{"formula": "Pd3WS3Se2", "sg": "Cm, monoclinic", "xc": "r2SCAN", "theoretical density [g cm⁻³]": 7.281, "average nearest-neighbour interatomic distance [Å]": 2.405, "unit-cell edge length a [Å]": 11.93, "b-axis length [Å]": 3.259, "c [Å]": 8.910, "lattice angle β of the conventional cell [degrees]": 94.58}
{"formula": "LaCu5", "sg": "F-43m", "xc": "SOGGA", "density of electronic states g(E) within roughly 0.2 eV on either side of the Fermi level [states/eV per atom]": 0.478, "arithmetic mean of the Voigt and Reuss shear moduli [GPa]": 36.79, "E_Hill [GPa]": 99.91, "elastic stiffness c11 [GPa]": 167.4, "elastic stiffness c12 [GPa]": 92.04, "elastic stiffness c44 [GPa]": 36.21}
{"formula": "ordered Hg0.4Zn0.6S", "sg": "R3m, rhombohedral", "xc": "HSE06", "calculated E_gap [eV]": 1.32}
{"formula": "wurtz-kesterite Cu2ZnSiS4", "case": "+1% uniaxial strain parallel to [100]", "xc": "r2SCAN", "unit-cell edge length a [Å]": 6.173, "b-axis length [Å]": 6.353, "c [Å]": 9.599, "theoretical density [g cm⁻³]": 4.016, "average nearest-neighbour interatomic distance [Å]": 2.205, "shortest Zn–X distance (X in the first shell) [Å]": 2.322, "expt.": "Cu2ZnSiS4 (Pc): a = 6.134 Å (synchrotron powder X-ray diffraction, on the paper's own axes); unstrained Cu2ZnSiS4 (orthorhombic, Pmn21): density = 3.964 g/cm³ (calculated from X-ray cell)"}
{"formula": "CdHfO3", "sg": "R-3", "xc": "HSE06", "average volume per atom [Å³ per atom]": 13.2}
{"formula": "CdPbSe2", "sg": "P4/mmm", "xc": "rVV10", "density of electronic states g(E) within roughly 0.2 eV on either side of the Fermi level [states/eV per atom]": 0.194, "mean Fermi velocity ⟨vF⟩ [10⁵ m/s]": 5.732}
{"formula": "Zr3RhPd2Al3", "sg": "P-62m, hexagonal", "xc": "r2SCAN", "average volume per atom [Å³ per atom]": 17.5}
{"formula": "CrSnO4", "sg": "P213, cubic", "xc": "r2SCAN", "calculated direct band gap [eV]": 1.935}
{"formula": "Be3MgS3Se", "sg": "P3m1", "xc": "BLYP+U", "Debye temperature derived from elastic moduli [K]": 499.1}
{"formula": "NbB4", "sg": "C2/m, monoclinic", "xc": "LDA", "calculated E_gap [eV]": 0.00}
{"formula": "MgCdZn2O4", "sg": "I-4m2", "case": "+3% biaxial strain in the (001) plane", "xc": "LDA", "calculated direct band gap [eV]": 2.155}
{"formula": "Ba3Ti2O7", "sg": "Fmm2, orthorhombic", "case": "-2.25% uniaxial strain parallel to [010]", "xc": "r2SCAN", "maximum distance from Ba to its first-shell neighbors [Å]": 3.005, "mean transverse normal strain [%]": 0.947}
{"formula": "LaTaO4", "sg": "I41/a, tetragonal", "xc": "r²SCAN+rVV10", "calculated direct band gap [eV]": 5.327}
{"formula": "IrAl", "sg": "Pm, monoclinic", "xc": "MACE-MPA-0 (machine-learned potential)", "average volume per atom [Å³ per atom]": 14.4}
{"formula": "PbRu2O6", "sg": "P-31m, trigonal", "xc": "HSE12s", "average volume per atom [Å³ per atom]": 13.1}
{"formula": "ordered Hf2In0.5Al0.5", "sg": "P-6m2, hexagonal", "xc": "PBEsol", "formation energy per atom [eV atom⁻¹]": -0.21}